First-principles data

| compound | symmetry | case | theory | remark | result | measured |
|---|---|---|---|---|---|---|
| monoclinic SnSiO₄ | C2, #5 | - | HSE06 | - | calculated energy band gap 4.26 eV | - |
| trigonal LuCuS₂(112̄0) surface | P3m1, #156 | 7.6 Å thick layer | PBEsol | - | surface energy per unit area 0.78 J/m^2 | - |
| monoclinic Ge₃Si₅ | Cm, #8 | - | r²SCAN | doubtful: it includes the strain energy of another functional's geometry | enthalpy of formation 0.01 eV/atom | - |
| yavapaiite-type BaSnP₂O₈ | - | point defect Si_{P}, 12.5% Si-doped | r²SCAN | - | unit-cell parameter a 8.246 Å; b-axis lattice constant 5.297 Å; unit-cell edge length c 7.883 Å; average bond length at the dopant site (4 nearest neighbors) 1.620 Å; volumetric strain based on volume per atom 0.717 % | - |
| CuSe | P4/nmm | sheet, 2 layers | PBE+D3(BJ) | - | workfunction 5.53 eV | - |
| trigonal NiAgIn₃(112̄0) surface | P3m1, #156 | 7.0 Å thick layer | PBE | doubtful | near-Fermi-level density of states (DOS, window half-width ≈ 0.2 eV) 0.483 states/eV per atom | - |
| orthorhombic Si₂CGe | Pmn2₁, #31 | - | PBE+D3(BJ) | - | near-Fermi-level density of states (DOS, window half-width ≈ 0.4 eV) 0.137 states/eV per atom | - |
| RuGeS | Pmn21 | Sn substituting for Ge, 1 in 8 | HSE06@PBE | - | calculated widest gap in the density of states around E_F 1.180 eV; calculated gap between the highest occupied and lowest unoccupied levels 1.180 eV | - |
| Na2Au | I4/mcm | (101) surface, 6.6 Å film | PBEsol | - | near-Fermi-level density of states (DOS, window half-width ≈ 0.2 eV) 0.294 states/eV per atom | - |
| NaCl-type SnSe(001) surface | - | 6.0 Å thick layer | SCAN | - | EA 3.30 eV | SnSe (orthorhombic (GeS-type, Pnma)): electron affinity = 4.03 eV ((100) face, photoemission plus optical absorption) |
| triclinic PdPtGe | P1, #1 | neutral point defect V_{Pt} (site 1 of 3), calculated in a cell of 27 atoms | PBE | - | average outward displacement of the defect's nearest neighbors 0.002 Å; maximum atomic displacement in the host lattice 0.178 Å | - |
| monoclinic Cu₂Cd₃Sn₃O₈ | C2, #5 | point defect Al_{Sn} (site 2 of 2), 1 out of 6 | PBE+D3(BJ) | - | calculated widest gap in the density of states around E_F 0.590 eV; calculated gap between the highest occupied and lowest unoccupied levels 0.000 eV | - |